{"compound": "Mg2ZnSTe2", "space_group": "No. 156", "method": "AM05", "calculated band gap [eV]": 0.57}
{"compound": "8H-SiC", "system": "(0001) plane strained biaxially by -0.8%", "method": "PBE+D3(BJ)", "calculated band gap [eV]": 1.73, "measured": "unstrained SiC (8-layer polytype, P63mc): band gap = 2.8 eV (optical)"}
{"compound": "CuSe", "space_group": "No. 63", "system": "(001) plane strained biaxially by +1.6%", "method": "PBEsol", "calculated band gap [eV]": 0.00}
{"compound": "ordered W0.75Mo0.25Se2", "space_group": "No. 25", "method": "LDA", "calculated band gap [eV]": 0.76}